Calculated properties

compound	symmetry	system	lab value	method	remark	result
BTi36	P-3m1	no spin	-	r²SCAN	-	energy of formation 0.0 eV per atom
In2S4Te	P42/mcm	(001) surface plane	-	r²SCAN	-	ionization potential 5.3 eV
SrMgNi2	Pmma	-	-	r²SCAN	-	computed band gap 0.0 eV
Co2FeO4	Imma	-	Co2FeO4 (spinel, Fd-3m): saturation moment per atom 0.143 μB	HSE06	-	net moment 0.3 μB per atom
BiInS3	P21/m	-	-	r2SCAN+rVV10	-	density 5.62 g/cm³; energy above competing phases 29 meV/atom; cohesive energy 3.46 eV/atom
As3In5Se3	Pmm2	-	-	HSE06	-	computed least direct gap 0.85 eV; computed band gap with spin-orbit coupling 0.82 eV
CaCo3Mg4O32P8Sr4	P1	-	-	r2SCAN+U	-	shear modulus 41 GPa; Young's modulus 107 GPa
Ti2V2C3	R-3m	-	-	r2SCAN+rVV10	-	bulk modulus 246 GPa
Mn11Sb8	Pmn21	(010) surface	-	RPBE	-	adsorption energy of N by RPBE -1.20 eV
CaFe3O12Si4	C2	-	-	r2SCAN+U	-	energy of formation -2.7 eV per atom
MgS2Zn	P-4m2	-	-	r²SCAN	-	electronic permittivity by r2SCAN 4.53
BCMo2	Cmcm	(010) surface plane	-	r²SCAN	-	work function 4.1 eV
FeGa2Mn	P4/mmm	(221) surface plane	-	r²SCAN	-	surface energy 1.5 J/m²
Al3VZr2	R-3m	-	-	PBEsol	-	bulk modulus 123 GPa
Nd2NiMnO6	P21/c	-	-	r2SCAN+U	4f moments left out	largest atomic moment 2.73 μB; magnetisation 0.51 T; lead of parallel spins over the best other order 26 meV per magnetic atom
CuMnO4V	Cmcm	-	volume 11.67 Å³/atom (293 K, diffraction)	r²SCAN	-	volume 11 Å³ per atom